1. GeSb4Se7 (P-3m1), [1-100], [0001] shear strain component = +3%: HSE06 computed Eg^dir 0.365 eV
2. In2GaAl2N5 (I-4m2): TASK computed Eg^dir 1.973 eV
3. MgZn5S3Se3 (P3m1): PBEsol+D3 computed Eg^dir 1.648 eV
4. HfFeIrAl (F-43m): r2SCAN computed Eg^dir 0.559 eV
5. CsI2 (C2/m), [010], [100] shear strain component = +6.75%: HSEsol computed Eg^dir 2.489 eV, energy relative to the unstrained structure 1.802 meV/atom, τ 0.160 GPa
6. LiSn2I5 (C2), +1% uniaxial strain parallel to [100]: HSE06 computed Eg^dir 1.930 eV
7. InPO2S2 (P1), at the lattice parameters of GaPO2S2: r2SCAN computed Eg^dir 3.288 eV
8. yttrium orthoaluminate (Pnma), biaxial ε∥ = -2.4%, (001) plane: mBEEF computed Eg^dir 6.170 eV
9. NaNCO (Cmcm): HSE06 computed Eg^dir 6.344 eV
10. AgGaS2 (P3m1): DD-RSH-CAM computed Eg^dir 2.327 eV; vs experiment: AgGaS2 (chalcopyrite, I-42d): band gap 2.69 eV (300 K, direct)
11. Ga2Br4ICl (Cm): r2SCAN+D3(BJ) computed Eg^dir 2.592 eV
12. ScZrTaO6 (P4_2nm): HSE06 computed Eg^dir 5.118 eV
13. ordered ZnSe0.5Te0.5 (Pmc2_1): SCAN0 computed Eg^dir 3.118 eV; vs experiment: ZnSe0.5Te0.5 (alloy, F-43m): band gap 2.12 eV
14. zinc orthovanadate (P-1), under 5 GPa: PBEsol computed Eg^dir 2.447 eV; vs experiment: Zn3V2O8 (Cmce) at ambient pressure: band gap 2.96 eV (powder, UV-vis absorption edge with integrating sphere)
15. CdAs2O6 (P-31m): GW (G₀W₀@r2SCAN) computed Eg^dir 5.088 eV
16. Mg3BeP2O (P4/mmm): evGW0@r2SCAN computed Eg^dir 1.298 eV
17. Si3GeTe4I4 (P1), biaxial ε∥ = -2.25%, (010) plane: r2SCAN+rVV10 computed Eg^dir 0.898 eV
18. alpha-silver gallium oxide, [1-100], [11-20] shear strain component = +4.5%: WC computed Eg^dir 1.626 eV; vs experiment: unstrained AgGaO2 (Pna21): band gap 2.19 eV (powder)
19. LiVF6 (Fm-3m): HSE06 computed Eg^dir 4.884 eV
20. K5H4F (Immm): r2SCAN computed Eg^dir 4.173 eV
21. GeSi13 (R3m): HSE06 computed Eg^dir 2.087 eV, harmonic mean of the directional hole effective masses 0.223 m0
22. Sr2LaSbO6 (C2/m): DD-RSH-CAM+SOC computed Eg^dir 7.388 eV
23. AlAsO4 (F-43m): QSGW computed Eg^dir 9.561 eV
24. Mg3AlGaSe6 (R3m), +1.5% uniaxial strain along [1-100]: HSE06+D3(BJ) computed Eg^dir 0.598 eV
25. Cs2KBr3 (P-3m1): LDA computed Eg^dir 3.867 eV
26. Ba2SrO3 (P-3m1): GW (G₀W₀@PBE) computed Eg^dir 3.733 eV
27. Be2PbZnTe4 (P3m1), at the lattice parameters of Be2HgZnTe4: MGGAC computed Eg^dir 1.300 eV
28. Rb2HfBr6 (Fm-3m), at the lattice parameters of Rb2HfCl6: HSE06 computed Eg^dir 4.176 eV
29. MgTlBiCl6 (P312), biaxial ε∥ = -2.4%, (11-20) plane: HSE06 computed Eg^dir 4.528 eV, energy relative to the unstrained structure 2.396 meV/atom, average in-plane stress (tensile positive) -0.501 GPa
30. C2Cl4S2 (P2_1/c), under 3 GPa: DD-RSH-CAM computed Eg^dir 5.269 eV
31. ordered Mg0.5Zn0.5O (R3m), +3.6% (10-10) biaxial strain, out-of-plane dimension fixed: PBEsol+D3 computed Eg^dir 1.377 eV; vs experiment: Mg0.5Zn0.5O (alloy, P63mc): band gap 4.5 eV (film)
32. AgTeO3 (P2_1/m): PBEsol computed Eg^dir 1.268 eV